rhombohedral Ga5BN6 in R3, #146 by r2SCAN meta-GGA → atomic volume 10.3 Å^3/atom
orthorhombic MgMnF4 in Cmmm, #65, uniaxial [010] strain of +3% by LAK → magnetic moment 0.83 μB/atom
trigonal BaMg2Bi2 in P-3m1, #164 by PBE+D3(BJ) → theoretical energy band gap 0.57 eV
tetragonal MnCoPt3Ni3 in P-4m2, #115 by r2SCAN meta-GGA → magnetic moment 0.18 μB/atom
monoclinic Ag3In3SnSb in Pm, #6 by r2SCAN meta-GGA → a 5.666 Å, cell length b 4.545 Å, length of lattice vector c 7.439 Å, ρ_calc 7.877 g/cm^3, average nearest-neighbor distance 2.831 Å, β (conventional cell) 90.74 degrees
orthorhombic perovskite BaTiO3, ε = +4.5% along [100], all other strain components zero by GLLB-SC → electron effective mass 1.34 m_0; vs experimental value: BaTiO3 (P4mm): electron mass 6.5 m_e (n-type)
triclinic NaVGe3O8 in P-1, #2 by PBE+U → a 7.612 Å, cell length b 8.004 Å, length of lattice vector c 8.286 Å
orthorhombic CuInCl4 in Cmmm, #65, at 6 gigapascals by LDA+U → theoretical energy band gap 1.18 eV
tetragonal AuTa in P4/mmm, #123, at the lattice parameters of AuCu by DFT (PBEsol) → average nearest-neighbor distance 2.677 Å, mean bond length between the Ta site and its 12 nearest neighbours 2.726 Å
C14 ZrAl2 in P6_3/mmc, #194, at 4.5 gigapascals by r2SCAN meta-GGA → density of states N(E) averaged over approximately EF ± 0.4 eV 0.326 states/eV per atom
InGaS3 in R32 by r2SCAN meta-GGA → a 6.389 Å, length of lattice vector c 17.15 Å, ρ_calc 4.613 g/cm^3, average nearest-neighbor distance 2.484 Å
anhydrite (CaSO4) in Cmcm, #63, (010)-plane biaxial strain: -1.5% by DFT (PBEsol) → low-frequency dielectric constant 7.0; vs experimental value: unstrained CaSO4 (anhydrite, Cmcm): static permittivity 6.3 (logging-tool table value, heading misprinted as farads/m)
orthorhombic W2MoReS8 in Pmm2, #25, uniaxial [100] strain of -0.75% by r2SCAN meta-GGA → density of states N(E) averaged over approximately EF ± 0.4 eV 0.215 states/eV per atom
tetragonal HfZr2O6 in I4/mmm, #139, at 12 gigapascals by DFT (PBEsol) → a 3.522 Å, length of lattice vector c 14.94 Å, ρ_calc 8.187 g/cm^3, average nearest-neighbor distance 2.154 Å, shortest Zr nearest-neighbour distance 2.160 Å, longest Zr–X distance (X = first-shell neighbor) 2.161 Å
PbSiGe2 in P-4m2, +2.4% uniaxial strain along [100] by DFT-LDA → elastic strain energy 4.189 meV atom⁻¹, σ_uniaxial (tensile > 0) 2.229 GPa
ZnS in P63/mmc, started as P63/mmc by PET-MAD-S 1.6+D3(BJ) (machine-learned potential) → ΔHf -0.78 eV per atom; vs experimental value: ZnS (zincblende, F-43m): formation enthalpy -206 kJ/mol (298.15 K)
cubic RbHgF3 in Pm-3m, #221 by AM05 → atomic volume 19.1 Å^3/atom; vs experimental value: volume 17.86 Å³/atom (diffraction)
orthorhombic MnZnO2 in Pmc2_1, #26, (001)-plane biaxial strain: -1% by DFT (PBE) → longest O–X distance (X = first-shell neighbor) 2.065 Å, out-of-plane strain ε⊥ for the (001) orientation 1.098 %
hexagonal TaWS4 in P-6m2, #187, (0001) plane strained biaxially by +2%, remaining dimensions unchanged by DFT (PBE) → density of states N(E) averaged over approximately EF ± 0.2 eV 0.399 states/eV per atom
tetragonal HgZnSiSe2S2 in P-4, #81, (110)-plane biaxial strain: -3% by MACE-MPA-0 (machine-learned potential) → atomic volume 23.6 Å^3/atom
trigonal WZrSSe3 in P3m1, #156 by WC (remark: doubtful) → density of states N(E) averaged over approximately EF ± 0.2 eV 0.211 states/eV per atom
delafossite ScAgO2 in R-3m by optB88-vdW → atomic volume 14.0 Å^3/atom
SiO2 in P6222, -2% biaxial strain in the (0001) plane by Tersoff (force field) → elastic strain energy 3.687 meV atom⁻¹, mean biaxial stress (tension positive) -2.053 GPa
orthorhombic ordered GeS0.5Se0.5 in Pmn2_1, #31, ε = -1.5% along [100], all other strain components zero by rev-vdW-DF2 → elastic strain energy 1.478 meV atom⁻¹, σ_uniaxial (tensile > 0) -1.407 GPa
Ag2ZnSnS4 in Pmn21 by DFT-LDA → atomic volume 21.6 Å^3/atom
ZnSiO3 in Ibam, +3% biaxial strain in the (001) plane, other dimensions held by DFT (PBE) → theoretical energy band gap 3.37 eV
trigonal ordered Sc0.5Al0.5N in P3m1, #156 by LAK → theoretical energy band gap 3.80 eV
trigonal ordered Mg0.5Zn0.5O in P3m1, #156, uniaxial [11-20] strain of -1.6% by revPBE → theoretical Eg^dir 1.774 eV; vs experimental value: Mg0.5Zn0.5O (alloy, P63mc): band gap 4.5 eV (film)
rhombohedral CdCl2 in R-3m, #166, shear strain of +4.5% between the [1-100] and [0001] directions by rev-vdW-DF2 (remark: without LO-TO splitting) → top zone-centre optical mode 224 cm-1
rhombohedral Fe2SbBr in R-3m, #166 by AM05 → magnetic moment 1.24 μB/atom
CuBr-IV, (001)-plane biaxial strain: +0.75% by PBE+D3(BJ) (remark: doubtful: the cell may not be fully relaxed) → length of lattice vector c 5.742 Å, ρ_calc 5.672 g/cm^3, average nearest-neighbor distance 2.509 Å, shortest Cu nearest-neighbour distance 2.509 Å, out-of-plane strain ε⊥ for the (001) orientation 0.021 %; vs experimental value: unstrained CuBr (zincblende, F-43m): density 5.169 g/cm³ (single crystal, 300 K, X-ray density)
monoclinic Rb2Mg8YLuSb8 in C2/m, #12 by TPSS → mh* (harmonic average over directions) 0.206 m_0